Computed values

According to r2SCAN meta-GGA, antipovite (Cu₅O₂(PO₄)₂) has an average volume per atom of 11.4 A^3/atom. Experimentally, it has a volume of 11.35 Å³/atom (diffraction).
According to r2SCAN+rVV10, BeMnGeTe4 [I-4] has a heat of formation of -0.27 eV atom⁻¹.